DFT results

DFT (r2SCAN) predicts that VPtSi (No. 62) (NM calculation) has a bulk modulus of 215 GPa.

DFT (PBE) predicts that inverse perovskite Sc<sub>3</sub>InN has a bulk modulus of 106 GPa.

DFT (r2SCAN) gives Li<sub>2</sub>TiTeO<sub>6</sub> (No. 146) a bulk modulus of 147 GPa.

DFT (r2SCAN) gives CaZn(CO<sub>3</sub>)<sub>2</sub> (No. 122) a bulk modulus of 79 GPa.

r²SCAN+rVV10 predicts that CsSCN (cesium thiocyanate) (No. 62) has a bulk modulus of 17 GPa. Measurements on CsSCN (Pnma) find a bulk modulus of 13.2 GPa (adiabatic).

DFT (r2SCAN) predicts that Zr<sub>6</sub>CuIn<sub>2</sub> (No. 189) has a bulk modulus of 106 GPa.

DFT (r2SCAN) predicts that SrPbCu<sub>4</sub>O<sub>4</sub> (No. 5) (NM calculation) has a bulk modulus of 59 GPa.

DFT (r2SCAN) predicts that KGdS2 (R-3m) has a bulk modulus of 46 GPa.

DFT (PBE) gives A15 niobium stannide a bulk modulus of 164 GPa. Experiment gives it a bulk modulus of 154 GPa (300 K).

r²SCAN+rVV10 gives TlC<sub>8</sub>F (No. 143) (NM calculation) a bulk modulus of 103 GPa.

r²SCAN+rVV10 gives KAuSe<sub>2</sub> (No. 127) a bulk modulus of 28 GPa.

DFT (r2SCAN) predicts that NbWC (No. 160) has a bulk modulus of 273 GPa.

DFT (PBE) gives Sc2HfO4S (P63/mmc) a bulk modulus of 164 GPa.

r²SCAN+rVV10 predicts that NaBiO<sub>2</sub> (No. 15) has a bulk modulus of 54 GPa.

r²SCAN+rVV10 gives MnAlSb2O6 (P-1) a bulk modulus of 43 GPa.

DFT (r2SCAN) gives ScMgAg (No. 129) (NM calculation) a bulk modulus of 61 GPa.

DFT (PBE) predicts that ZrVF<sub>6</sub> (No. 225) has a bulk modulus of 77 GPa.

DFT (r2SCAN) predicts that Ta<sub>2</sub>NbPN (No. 63) has a bulk modulus of 267 GPa.

DFT (r2SCAN) predicts that ThMnNi<sub>4</sub> (No. 216) has a bulk modulus of 149 GPa.

r²SCAN+U gives trigonal Fe<sub>3</sub>B<sub>7</sub>O<sub>13</sub>I boracite a bulk modulus of 150 GPa.

DFT (r2SCAN) predicts that Sc<sub>2</sub>W<sub>3</sub>Ir<sub>3</sub> (No. 123) has a bulk modulus of 221 GPa.

DFT (r2SCAN) predicts that Li<sub>2</sub>TiSiO<sub>5</sub> (lithium titanium silicate) (No. 2) has a bulk modulus of 116 GPa.

DFT (r2SCAN) predicts that SrMg2Ge2 (I4/mmm) has a bulk modulus of 51 GPa.

r²SCAN+U gives CeMgF<sub>6</sub> (No. 84) a bulk modulus of 68 GPa.

DFT (r2SCAN) predicts that NaScO2 (P63/mmc) has a bulk modulus of 116 GPa.

DFT (r2SCAN) predicts that Pr<sub>3</sub>MgAu<sub>5</sub> (No. 193) has a bulk modulus of 80 GPa.

DFT (r2SCAN) gives W<sub>5</sub>Os<sub>9</sub>Ga<sub>2</sub>B<sub>4</sub> (No. 65) a bulk modulus of 339 GPa.

DFT (PBE) gives Ti<sub>7</sub>Mo<sub>2</sub>Al<sub>5</sub> (No. 166) a bulk modulus of 133 GPa.

DFT (r2SCAN) gives Th<sub>4</sub>U<sub>3</sub>Tc<sub>3</sub> (No. 186) (NM calculation) a bulk modulus of 85 GPa.

DFT (r2SCAN) predicts that Mo<sub>2</sub>BP (No. 194) has a bulk modulus of 242 GPa.

DFT (PBE) predicts that theta-TaN (P-6m2) has a bulk modulus of 339 GPa. Experimentally, it has a bulk modulus of 369 GPa (powder, synchrotron XRD in a diamond anvil cell to 41 GPa).

DFT (r2SCAN) gives NiZnGe (F-43m) a bulk modulus of 127 GPa.